{"compound": "NbHg", "space_group": "P4/nmm", "method": "r2SCAN meta-GGA", "theoretical E_gap [eV]": 0.0}
{"compound": "RbKS", "space_group": "Pnma", "method": "r2SCAN+rVV10", "heat of formation [eV per atom]": -1.3}
{"compound": "pyrochlore WO3", "method": "DFT (PBE)", "ρ_calc [g/cm^3]": 5.59, "E_compound − E_competing phases [meV per atom]": 35, "cohesive energy of the solid [eV per atom]": 6.58, "experiment": "WO3 (P21/c): density = 7.16 g/cm³, cohesive energy = 2439.8 kJ/mol (atomisation enthalpy at 298 K)"}
{"compound": "chalcopyrite CuAlTe2", "method": "HSE06 hybrid DFT", "net spin moment [μB/atom]": 0.0}
{"compound": "TaTcO4Cl4", "space_group": "Amm2", "method": "vdW-DF3-opt2", "theoretical E_gap [eV]": 1.1}
{"compound": "Na5Hf2F13", "space_group": "C2/m", "method": "DFT (PBE)", "volume [Å³ per atom]": 14, "experiment": "volume = 13.40 Å³/atom (293 K, diffraction)"}
{"compound": "CsTiBr3", "space_group": "P6_3/mmc", "method": "r2SCAN+U+rVV10", "remark": "the magnetic order is undecided", "maximum atomic magnetic moment μ_max [Bohr magnetons]": 1.66, "μ0M [T]": 0.00, "E(lowest non-FM order) − E(FM) [meV per magnetic atom]": 0.0}
{"compound": "Tl2CoF4", "space_group": "C2/m", "method": "r2SCAN+U", "net spin moment [μB/atom]": 0.0}
{"compound": "CsNi2Te2", "space_group": "I4/mmm", "system": "double counting: fixed, kelvin: 600", "method": "PBEsol+DMFT at 600 K with a fixed double counting, paramagnetic", "paramagnetic DMFT band gap [eV]": 0.0, "DMFT quasiparticle mass enhancement m*/mb": 1.7, "linear specific-heat coefficient γ (DMFT, per f.u.) [mJ/(mol K²)]": 27.3, "maximum persistent local magnetic moment along one axis in the paramagnetic state (DMFT) [Bohr magnetons]": 0.2, "largest equal-time local moment ⟨m_z²⟩^(1/2) from dynamical mean-field theory (DMFT) [Bohr magnetons]": 1.02}
{"compound": "KRuBr6", "space_group": "F-43m", "method": "r2SCAN meta-GGA", "net spin moment [μB/atom]": 0.0}
{"compound": "TiOF2", "space_group": "I4_122", "method": "r2SCAN+U", "heat of formation [eV per atom]": -3.5}
{"compound": "Ca2IrO4", "space_group": "Pbam", "method": "r2SCAN meta-GGA", "heat of formation [eV per atom]": -2.3}
{"compound": "GdPd2S", "space_group": "Cmcm", "method": "r2SCAN meta-GGA", "heat of formation [eV per atom]": -1.1}
{"compound": "KGe2N3", "space_group": "Pbcn", "method": "r2SCAN meta-GGA", "clamped-ion permittivity ε∞ computed with the r2SCAN functional": 4.90}
{"compound": "layered LiCoO2", "space_group": "R-3m", "method": "HSE06 hybrid DFT", "theoretical min. direct gap [eV]": 4.32}
{"compound": "Sr2CuO3", "space_group": "Immm", "method": "r2SCAN meta-GGA", "volume [Å³ per atom]": 14, "experiment": "volume = 14.54 Å³/atom (diffraction)"}
{"compound": "NaBa2ReO6", "space_group": "Fm-3m", "method": "r2SCAN meta-GGA", "ρ_calc [g/cm^3]": 6.74, "E_compound − E_competing phases [meV per atom]": -99, "cohesive energy of the solid [eV per atom]": 5.52}
{"compound": "LiMnVO5", "space_group": "P-1", "method": "r2SCAN+U", "ρ_calc [g/cm^3]": 3.32, "E_compound − E_competing phases [meV per atom]": 42}
{"compound": "MgTaO3F", "space_group": "Amm2", "method": "r2SCAN meta-GGA", "heat of formation [eV per atom]": -3.3}
{"compound": "Co4Ni3Pt", "space_group": "R-3m", "method": "r2SCAN meta-GGA", "net spin moment [μB/atom]": 1.2}
{"compound": "U3O7(OH)4", "space_group": "P1", "method": "r2SCAN+rVV10", "theoretical E_gap [eV]": 2.5}
{"compound": "MnCrO4", "space_group": "P2_1/c", "method": "r2SCAN+rVV10", "net spin moment [μB/atom]": 0.0, "experiment": "Mn0.5Cr0.5O2 (alloy, orthorhombically distorted rutile, CaCl2 type, Pnnm): saturation moment per atom = 0.107 μB"}
{"compound": "PdCl3", "space_group": "R-3c", "method": "r2SCAN+rVV10", "heat of formation [eV per atom]": -0.6}
{"compound": "CsAgF6", "space_group": "R-3m", "method": "r2SCAN meta-GGA", "theoretical E_gap [eV]": 2.1}